DFT results

Compound & Space group & Case & Method & Remark & Result & measured \\
\hline
NaBiSTe & R3m & - & optPBE-vdW & - & heat of formation -0.72 eV/atom & - \\
NbHfCGe & P3̄m1 & +1.2% (112̄0) biaxial strain & PET-OMat-S (machine-learned potential) & - & energy relative to the unstrained structure 4.739 meV per atom; mean in-plane normal stress in the tension-positive convention 4.033 GPa & - \\
rock-salt TiC & Fm3̄m & uniaxial strain ε = +0.5% along [110] & GGA-PBEsol & - & mean atomic volume 9.9 Å³/atom & unstrained TiC (Fm-3m): volume = 10.13 Å³/atom (diffraction) \\
V₄Ta₃ & I4/mmm & - & r²SCAN & - & heat of formation 0.03 eV/atom & - \\
Pb₂Hg₃S₂Te₃ & Cm & with the lattice vectors of Cd₂Hg₃S₂Te₃ & WC & - & calculated energy gap 0.38 eV & - \\
NiPt6In & P4/mmm & -1% biaxial strain in the (100) plane & MGGAC & - & density of states within about 0.2 eV of the Fermi energy 1.146 states/eV per atom & - \\
Ba₂GeS₃ & C2/c & - & SevenNet-l3i5 (machine-learned potential) & - & heat of formation -1.44 eV/atom & - \\
CoPd2Zn & P4mm & - & MACE-MPA-0 (machine-learned potential) & - & elastic constant C44 94.14 GPa; Poisson's ratio (Voigt–Reuss–Hill average) 0.359; longitudinal sound speed in the polycrystalline material 4.583 km s⁻¹; polycrystalline transverse sound velocity 2.148 km s⁻¹; Debye temperature from elastic wave velocities 299.3 K & - \\
ordered BeGe₀.₅Si₀.₅As₂ & P1 & - & HSE06 & - & density ρ 4.509 g cm⁻³; mean NN distance 2.273 Å; cell length a 6.561 Å; b 6.562 Å; c-axis length 7.587 Å & - \\
Y₂ZnGeN₄ & I4̄2m & - & r2SCANh & - & calculated energy gap 1.76 eV & - \\
La2Au6Al & P-3m1 & +1.6% uniaxial strain along [0001], other dimensions held & HSE06 & - & density of states within about 0.2 eV of the Fermi energy 0.369 states/eV per atom; axial stress under uniaxial loading (tensile positive) 2.095 GPa & - \\
Ag₃AsS₄ & Pmn2₁ & +2% (100) biaxial strain & r2SCAN+D4 & - & calculated energy gap 0.82 eV & - \\
ordered Sc₀.₈Ga₀.₂N & I4̄m2 & - & PET-OMAD-S+D3(BJ) (machine-learned potential) & - & bulk modulus 153 GPa & - \\
μ-Co₇Nb₆ & - & +2% uniaxial deformation along [0001], cell otherwise fixed & GGA-PBEsol & - & density of states within about 0.4 eV of the Fermi energy 1.327 states/eV per atom; energy relative to the unstrained structure 6.034 meV per atom; axial stress under uniaxial loading (tensile positive) 7.584 GPa & - \\
GaZnRu₂ & I4/mmm & - & GGA-PBEsol & - & heat of formation 0.01 eV/atom & - \\
CrNi2Ga & P4/mmm & - & LDA & - & net magnetic moment μ 0.84 μ_B/atom & - \\
InTi₂Te₄ & P2/m & with the lattice vectors of Zr₂InTe₄ & r2SCAN+SOC & - & density of states within about 0.2 eV of the Fermi energy 0.867 states/eV per atom & - \\
Bi₂Te₃ & P3̄m1 & +2% (0001) biaxial strain & HSE06+D3 & - & cell length a 4.451 Å; c-axis length 10.61 Å; density ρ 7.301 g cm⁻³; mean NN distance 3.100 Å; minimum distance from Te to its nearest neighbors 3.060 Å; longest Te–neighbour distance in the first coordination sphere 3.260 Å & unstrained Bi2Te3 (R-3m): density = 7.8587 g/cm³ (slightly Bi-rich) \\
Co4Sn & R-3m & - & r²SCAN & - & heat of formation 0.46 eV/atom & - \\
Pd5CdSb & P4/mmm & - & r²SCAN & - & heat of formation -0.40 eV/atom & - \\
fcc Ar & Fm-3m & - & B3LYP & - & calculated direct band gap 10.35 eV & band gap = 14.16 eV (limit of the j=3/2 exciton series) \\
Al₄BN₄P & R3m & - & rSCAN & - & calculated energy gap 0.00 eV & - \\
ordered AlP₀.₆As₀.₄ & C2 & with the lattice vectors of Ga₅P₃As₂ & r²SCAN & - & mean NN distance 2.381 Å; mean distance d_avg of the 4 nearest atoms from the Al site 2.397 Å & - \\
MoWSi4 & P4/nmm & - & TM & - & mean atomic volume 13.3 Å³/atom & - \\
SnMnAg₂S₄ & I4̄ & - & LDA & - & net magnetic moment μ 0.00 μ_B/atom & - \\
Al₄NiPtAgIr & Pmmm & - & GGA-PBEsol & - & mean atomic volume 13.9 Å³/atom & - \\
AuFeIBr3 & P1 & - & r2SCANh & - & calculated energy gap 1.62 eV & - \\
AlCr & Fd3̄m & - & HSE06 & - & maximum atom-resolved spin moment 3.587 μ_B & - \\
CrMo₆Ta & Cmmm & - & HSE06 & - & bulk modulus 273 GPa & - \\
SnSc₄AsTe₂ & P2/m & - & HSE06 & - & mean atomic volume 24.1 Å³/atom & - \\
chalcopyrite CdGeAs₂ & - & - & HSE12s & - & calculated direct band gap 0.561 eV & band gap = 0.53 eV (0 K) \\
C₆H₆Br₂As₂O & P1̄ & - & rVV10 & doubtful & hole effective mass (harmonic mean over directions) 2.765 m0 & - \\